Calculations on frankdicksonite (BaF2) with SevenNet-0 (machine-learned potential) yield an enthalpy of formation of -3.88 eV/atom. Experiment gives it a formation enthalpy of -1208 kJ/mol (298 K).
Calculations on GaAl4N5 in R3m with DFT-PBE yield an enthalpy of formation of -1.20 eV/atom.
With DFT-r2SCAN, we obtain for MgZn3Cd2O6 in No. 8 (remark: doubtful: it includes the strain energy of another functional's geometry) an enthalpy of formation of -1.69 eV/atom.
With MACE-MPA-0 (machine-learned potential), we obtain for Sc2AlN3 in No. 12 an enthalpy of formation of -1.63 eV/atom.
Calculations on CoNiCuAl3 in Amm2 with SevenNet-l3i5 (machine-learned potential) yield an enthalpy of formation of -0.52 eV/atom.
Calculations on Cd2ZnTe3 in No. 119 with DFT-PBE yield an enthalpy of formation of -0.45 eV/atom.
With PBE+D3(BJ), we obtain for MoTe2 in No. 11 an enthalpy of formation of -0.26 eV/atom. In the lab, it shows a formation enthalpy of -84 kJ/mol (powder, 298.15 K, quoted from O'Hare and Hope).
With vdW-DF-cx, we obtain for PtPdTe2Se2 in No. 6 (remark: doubtful: it includes the strain energy of another functional's geometry) an enthalpy of formation of -0.35 eV/atom.
With PET-OMAD-S (machine-learned potential), we obtain for ZrSnS2Se2 in No. 10 (remark: doubtful: it includes the strain energy of another functional's geometry) an enthalpy of formation of -0.88 eV/atom.
Calculations on SnSiGe2 in No. 6 with PET-MAD-S 1.6 (machine-learned potential) yield an enthalpy of formation of 0.07 eV/atom.
Calculations on Lu2ScAlO6 in No. 146 with BLYP yield an enthalpy of formation of -3.50 eV/atom.
With LAK, we obtain for In2Ga2N3As in Cm (remark: doubtful: it includes the strain energy of another functional's geometry) an enthalpy of formation of -0.04 eV/atom.
With DFT-PBEsol, we obtain for TaNbAs2O10 in P4mm (remark: doubtful: it includes the strain energy of another functional's geometry) an enthalpy of formation of -1.96 eV/atom.
With BLYP, we obtain for rock-salt TiC an enthalpy of formation of -0.97 eV/atom. As measured, TiC (Fm-3m) has a formation enthalpy of -43.85 kcal/mol (cubic).
With DFT-PBE, we obtain for CdZn3S2Se2 in No. 156 (remark: doubtful: it includes the strain energy of another functional's geometry) an enthalpy of formation of -0.68 eV/atom.
With PET-OMat-S (machine-learned potential), we obtain for a freestanding sheet of GeBi2Te4 in No. 160 (thickness 1 layer) (remark: doubtful: it includes the strain energy of another functional's geometry) an enthalpy of formation of -0.15 eV/atom.
Calculations on HfTiS2Se2 in No. 6 with DFT (LDA) (remark: doubtful: it includes the strain energy of another functional's geometry) yield an enthalpy of formation of -1.48 eV/atom.
With DFT-PBEsol, we obtain for α-quartz SiO2 an enthalpy of formation of -2.85 eV/atom. Experimentally, it has a formation enthalpy of -910.9 kJ/mol (low quartz (α-quartz), 298 K).
Calculations on SnGeSi2O8 in No. 1 with DFT-PBEsol yield an enthalpy of formation of -2.13 eV/atom.
Calculations on monoclinic Sc2O3 with DFT-r2SCAN (remark: doubtful: it includes the strain energy of another functional's geometry) yield an enthalpy of formation of -3.80 eV/atom. Experiment gives Sc2O3 (Ia-3) a formation enthalpy of -3.949 eV/atom.
With PET-OMat-S+D3(BJ) (machine-learned potential), we obtain for a freestanding sheet of BiSbSeTe2 in No. 160 (thickness 1 layer) an enthalpy of formation of -0.17 eV/atom.
With PET-OMat-S (machine-learned potential), we obtain for WMo2C3 in Cm an enthalpy of formation of -0.20 eV/atom.
With PET-OMAD-S (machine-learned potential), we obtain for GaBNSb in No. 156 an enthalpy of formation of 0.03 eV/atom.
Calculations on scheelite HfGeO4 with DFT (LDA) (remark: doubtful: it includes the strain energy of another functional's geometry) yield an enthalpy of formation of -2.98 eV/atom.
Calculations on D023 HfAl3 in I4/mmm with MACE-MPA-0 (machine-learned potential) yield an enthalpy of formation of -0.39 eV/atom. When it is measured, the formation enthalpy is -148 kJ/mol (give or take 0.021, at 300 K, by direct drop calorimetry).
Calculations on a freestanding sheet of TiVP2Te6 in No. 5 (thickness 1 layer) with rVV10 yield an enthalpy of formation of -0.04 eV/atom.
With DFT-r2SCAN, we obtain for a sheet of WMoSTe3 in C2/m (1 layer) (remark: doubtful: it includes the strain energy of another functional's geometry) an enthalpy of formation of -0.32 eV/atom.
Calculations on YSc2Al2N5 in No. 71 with DFT-PBEsol yield an enthalpy of formation of -1.54 eV/atom.
With DFT-r2SCAN, we obtain for Ti2NiSn in Ama2 an enthalpy of formation of -0.25 eV/atom.
With DFT-PBE, we obtain for defect chalcopyrite CdIn2Te4 an enthalpy of formation of -0.38 eV/atom.
Calculations on Li4NH in I41/a with DFT-PBEsol yield an enthalpy of formation of -0.43 eV/atom.
With PBE+D3, we obtain for Cd2Zn2TeSe3 in No. 42 (remark: doubtful: it includes the strain energy of another functional's geometry) an enthalpy of formation of -0.57 eV/atom.